R-niobium(V) oxide (C2/m)
functional: MACE-MPA-0 (machine-learned potential)
volume: 14.7 Å^3/atom
lab value: volume = 14.64 Å³/atom (diffraction)

PbBi intermetallic (P-6m2)
functional: PBEsol
volume: 30.0 Å^3/atom

PtSTe (R3m)
functional: PBE+D3(BJ)
volume: 20.5 Å^3/atom

ZrCr6Ga2Al4 intermetallic (Immm)
functional: PBE
volume: 14.4 Å^3/atom

nevskite (bismuth monoselenide) (P-3m1), -2.4% biaxial strain in the (0001) plane
functional: SevenNet-l3i5+D3(BJ) (machine-learned potential)
volume: 28.7 Å^3/atom
lab value: unstrained BiSe (Fm-3m): volume = 26.87 Å³/atom (diffraction)

ThCr2Si2-type BaRu2As2, -1.5% biaxial strain in the (001) plane
functional: PBE
volume: 21.5 Å^3/atom

WSSe (P-3m1), +2% uniaxial strain along [11-20]
functional: SevenNet-0+D3(BJ) (machine-learned potential)
volume: 19.0 Å^3/atom

HfSiSe (P4/nmm), +1% biaxial strain in the (001) plane
functional: PET-OMat-S (machine-learned potential)
volume: 18.4 Å^3/atom
lab value: unstrained HfSiSe (P4/nmm): volume = 18.27 Å³/atom (diffraction)

LiNiO6Cl (P312), +1% biaxial strain in the (11-20) plane
functional: PBE
volume: 10.1 Å^3/atom

tin lead silicide Sn2Pb3Si3 (R3m), +2% biaxial strain in the (0001) plane
functional: PET-MAD-S 1.6 (machine-learned potential)
volume: 32.4 Å^3/atom

iron aluminum oxide FeAlO3 (R32), at 6 GPa
functional: r²SCAN
volume: 9.1 Å^3/atom
lab value: FeAlO3 (Pna21) at ambient pressure: volume = 9.82 Å³/atom (30 K, diffraction)

titanium niobium germanide TiNbGe2 (Cmmm), at 5 GPa
functional: PBE
volume: 16.1 Å^3/atom